First-principles data

AlGa2InN2P2 [Pm]
functional: PBEsol+D3
volume: 16.3 Å³/atom

stibnite (antimony trisulfide) [Pnma]
functional: optB88-vdW
formation energy: -0.38 eV/atom
experimental value: formation enthalpy -141.8 kJ/mol (298 K)

vanadium molybdenum chromium oxide VMo2CrO6 [R3]
functional: DFT-HSE06
volume: 9.6 Å³/atom

Ga4B2PSb5 [P3m1]
functional: MACE-MPA-0 (machine-learned potential)
bulk modulus: 61 GPa

Nb4V2CN5 [P3m1]
functional: DFT-PBEsol
lowest optical phonon at the zone centre (negative if imaginary): 81.92 cm⁻¹
resistivity from phonons at 300 K (in the basal plane): 18.65 μΩ cm
resistivity from phonons at 300 K (along c): 55.10 μΩ cm
electron-phonon coupling constant λ: 0.259
electrons' mean free path at 300 K: 8.134 nm

Nb5Pd [Cmmm]
functional: LDA+SOC
density of states within about 0.2 eV of the Fermi level: 0.882 states/eV per atom

potassium fluoride (KF) [Fm-3m], (111) plane strained biaxially by +1.6%
functional: SCAN
calculated band gap: 6.79 eV
experimental value: unstrained KF (rocksalt, Fm-3m): band gap 10.7 eV

scandium bismuth sulfide ScBiS3 [R3c], uniaxial strain ε = -1.6% along [1-100]
functional: GLLB-SC
calculated band gap: 2.99 eV

zirconium niobium arsenide ZrNbAs2 [P-6m2]
functional: DFT-PBEsol
elastic constant C33: 216.4 GPa
elastic constant C44: 128.5 GPa
Poisson's ratio (Hill average): 0.296
longitudinal speed of sound in a polycrystal: 5.636 km/s
transverse speed of sound in a polycrystal: 3.034 km/s
elastic Debye temperature: 379.6 K

cobalt platinum oxide CoPt3O6 [Cmmm]
functional: r²SCANh
remark: not the ground state
net magnetic moment: 0.30 μB/atom

Zn6SeTe5 [R3]
functional: Stillinger-Weber (force field)
lowest optical phonon at the zone centre (negative if imaginary): 63.18 cm⁻¹

ScCaTeSe [R3m], using the CaYTeSe cell parameters
functional: HSE03
calculated band gap: 0.00 eV

Mo2RuNi intermetallic [Pmm2]
functional: BLYP
calculated band gap: 0.00 eV

InGa2AlSb4 [R3m]
functional: DFT-HSE06
calculated smallest direct gap: 0.422 eV

BaTaNO2 [P4mm]
functional: DFT-PBEsol
mean electron effective mass: 0.46 m_e

sodium titanium chromium sulfide Na2TiCrS4 [P2/m]
functional: MACE-MPA-0 (machine-learned potential)
lowest optical phonon at the zone centre (negative if imaginary): 82.27 cm⁻¹

ZnHg2MgTe3S [Cm]
functional: DFT-PBEsol
shear modulus (Hill average): 15.83 GPa
Young's modulus (Hill average): 42.57 GPa
highest zone-centre vibration of the computed cell: 318.8 cm⁻¹
energy of mixing from MgHg2ZnS4 and MgHg2ZnTe4 in the I-42m structure: 15.46 meV/atom
Poisson's ratio (Hill average): 0.345
longitudinal speed of sound in a polycrystal: 3.255 km/s

cubic manganese hexafluorozirconate
functional: DFT-r2SCAN
volume: 17.4 Å³/atom

HfTaNi4Si4 [Cmmm], at 5 GPa
functional: PBEsol+DMFT
largest lasting moment of a d shell in the paramagnet: 0.061 μB
largest instantaneous moment of a d shell: 0.951 μB
mass enhancement of the quasiparticles: 1.123

trititanium aluminide (Ti3Al) [I4/mmm]
functional: CHGNet 0.3.0 (machine-learned potential)
volume: 16.9 Å³/atom
experimental value: Ti3Al (P63/mmc): volume 16.72 Å³/atom (300 K, diffraction)

ZrSc intermetallic [Pbcm], 2:2 superlattice
functional: DFT-r2SCAN
electron-phonon coupling constant λ: 0.527
electrons' mean free path at 300 K: 1.909 nm

strontium zinc oxide (SrZnO2) [R-3m], (0001) plane strained biaxially by +2.4%
functional: DFT-HSE06
strain normal to the (0001) plane: -1.131 %

Ag2CdGeSe3Te [Cm], +0.8% biaxial strain in the (010) plane
functional: PET-OMat-S (machine-learned potential)
energy relative to the unstrained cell: 0.770 meV/atom
mean in-plane stress, positive in tension: 0.523 GPa

zinc zirconate (ZnZrO3) [R-3]
functional: DFT-PBEsol
bulk modulus: 166 GPa

LiYPdSn intermetallic [F-43m]
functional: DFT-PBEsol
remark: doubtful
mean electron effective mass: 0.64 m_e

ScB3N4 [Pm]
functional: AM05
remark: doubtful
mean electronic relative permittivity: 7.215
long-wavelength refractive index (mean over directions): 2.686

Hf3Te5Se [R3]
functional: rMS-RPBEl
density of states within about 0.2 eV of the Fermi level: 0.178 states/eV per atom

V2Ru3Zn intermetallic [P4/mmm], -2.4% strain along [001], no Poisson relaxation
functional: DFT-PBEsol
density of states within about 0.2 eV of the Fermi level: 0.661 states/eV per atom
energy relative to the unstrained cell: 8.984 meV/atom
uniaxial stress, positive in tension: -9.354 GPa

Sb2Se2Te [R-3m], uniaxial strain ε = -3% along [11-20]
functional: r²SCAN+D3(BJ)
remark: without LO-TO splitting
highest zone-center phonon frequency: 202 cm-1

lanthanum aluminum tantalum oxide LaAlTa2O8 [P2/m]
functional: PET-OMAD-S (machine-learned potential)
remark: without LO-TO splitting
highest zone-center phonon frequency: 806 cm-1

TiMoSi [Ima2]
functional: TPSS
remark: doubtful: it includes the strain energy of another functional's geometry
formation energy: -0.60 eV/atom

Rb3BrI2 [P-3m1]
functional: PBEsol+D3(BJ)
formation energy: -1.89 eV/atom